Computed values

trigonal ordered AlSe0.75S0.25 (P3m1), -3% biaxial strain in the (0001) plane; revPBE+D3(BJ); V/N: 21.9 Å³/atom
PbCdSeTe (R3m), at 6 GPa; DFT (r2SCAN); V/N: 26.2 Å³/atom
cubic potassium hexafluorosilicate, +3% uniaxial strain along [111]; MACE-MPA-0 (machine-learned potential); V/N: 16.2 Å³/atom; vs lab value: unstrained K2SiF6 (Fm-3m): volume = 14.95 Å³/atom (298 K, diffraction)
orthorhombic Ni2CrO5 (Cmcm); PBE+U; V/N: 10.9 Å³/atom
cubic RuAl2Co (Fm-3m), at 20 GPa; DFT (PBE); V/N: 11.6 Å³/atom
W3MnNi2C (Fd-3m); DFT (PBE); V/N: 12.3 Å³/atom
rock salt rubidium bromide (Fm-3m); revPBE+D3(BJ); V/N: 42.4 Å³/atom; vs lab value: volume = 40.65 Å³/atom (diffraction)
trigonal In2GaN2Sb (P3m1); PET-OMAD-S (machine-learned potential); V/N: 18.6 Å³/atom